First-principles data

SevenNet-0 (machine-learned potential) predicts that Li₄N₆Sn₂Sr₃ (C2/m) has a formation energy of -0.47 eV per atom.
r2SCAN+D3(BJ)-ATM predicts that Cs2Li2ZrSe4 (C222) has a mean electronic relative permittivity of 3.821 and a long-wavelength refractive index (mean over directions) of 1.955.
PET-OMat-S (machine-learned potential) predicts that K2ThCu2S4 (C2/m) (+1.5% biaxial strain in the (100) plane) has a volume of 24.0 Å³ per atom.
DFT (PBEsol) gives NbO₃Rb (R3m) a volume of 13.4 Å³ per atom. When NbO3Rb (P-1) is measured, the volume is 17.27 Å³/atom (diffraction).
hybrid DFT (HSE06) gives AgPoRb (P4/nmm) (remark: doubtful) a hole mass (harmonic mean over directions) of 0.266 m_e.
DFT (r2SCAN) predicts that In5GaAs6 (P31m) has a density of 5.511 g/cm³, a mean distance to the nearest neighbour of 2.565 Å, a lattice constant a of 7.372 Å, a lattice constant c of 6.999 Å and a mean distance from the As site to its 4 nearest neighbours of 2.614 Å.
DFT (r2SCAN) gives Ag₂BeO₄Si (I4̄) a volume of 11.1 Å³ per atom.
DFT (r2SCAN) gives Zr4Ti4SiGe3 (I4mm) a lowest optical phonon at the zone centre (negative if imaginary) of 122.6 cm⁻¹.
SOGGA predicts that CHfNTi (P4mm) has a density of states within about 0.2 eV of the Fermi level of 0.248 states/eV per atom.
r2SCAN+rVV10 predicts that CSi (P6̄m2) (-0.5% uniaxial strain along [11-20]) has a mean transverse strain of 0.092 %.
DFT (PBEsol) gives Cd3Pb2STe4 (R3m) a volume of 35.9 Å³ per atom.
hybrid DFT (HSE06) predicts that Li₂MnScSe₄ (P2/m) has a density of states within about 0.4 eV of the Fermi level of 0.177 states/eV per atom, a spin polarisation near the Fermi level of 92.02 % and a largest spin moment on one atom of 4.285 μB.